First-principles data

According to SevenNet-0 (machine-learned potential), cubic NaTaO3 (Pm-3m) (+3% biaxial strain in the (001) plane) (remark: without LO-TO splitting) has a top zone-centre optical mode of 547 cm⁻¹.

At the DFT-PBEsol level, La₂FeAlO₆ (No. 148) (+3% (0001) biaxial strain) shows an average DOS within approximately ±0.2 eV of the Fermi level of 0.537 states/eV per atom, a spin polarization near EF of -99.99 % and a mean in-plane stress σ∥ (positive = tensile) of 10.03 GPa.

According to SevenNet-l3i5 (machine-learned potential), Sr2ZrRuO6 (P4/mmm) has a mean atomic volume of 13.6 A^3/atom.

At the GW (G₀W₀@PBE) level, rhombohedral BiAlO3 (R3c) (+2% biaxial strain in the (0001) plane) shows a calculated band gap of 3.83 eV.

At the DFT-r2SCAN level, αII-vanadium oxyphosphate (remark: doubtful: it includes the strain energy of another functional's geometry) shows an energy relative to the C2/c phase of -64.54 meV per atom.

According to r²SCAN+D3(BJ)-ATM, BaAl₂TiO₆ (No. 155) has a mean atomic volume of 10.7 A^3/atom.

Experimentally, Ti (P63/mmc) has a volume of 17.64 Å³/atom (diffraction). At the SevenNet-l3i5 (machine-learned potential) level, α-Ti (P63/mmc) shows a mean atomic volume of 17.4 A^3/atom.

According to revTPSS, Au3Ag3Sn2 (P-6m2) has an average DOS within approximately ±0.2 eV of the Fermi level of 0.258 states/eV per atom.

According to MACE-MPA-0 (machine-learned potential), AgBiS2 (R-3m) (remark: without LO-TO splitting) has a top zone-centre optical mode of 241 cm⁻¹.

According to DFT-PBE, PtAg₃CuAl₃ (No. 99) (using the PtNi₃CuAl₃ cell parameters) has a mean nearest-neighbor separation of 2.505 Å and a mean distance between the silver site and the 14 closest atoms of 2.713 Å.

According to PET-OMAD-S (machine-learned potential), PdCu7In4 (P-3m1) (-1% uniaxial strain along [11-20]) has a total energy per atom referenced to zero strain of -1.287 meV per atom and a uniaxial stress (+ tensile, − compressive) of 1.859 GPa.

According to DFT-PBE, a two-dimensional crystal of BiTeI (bismuth telluride iodide) (+0.75% in-plane biaxial strain) has a total energy per atom referenced to zero strain of 0.643 meV per atom and an average in-plane stress σ2D (+ tensile, − compressive) of 0.246 N/m.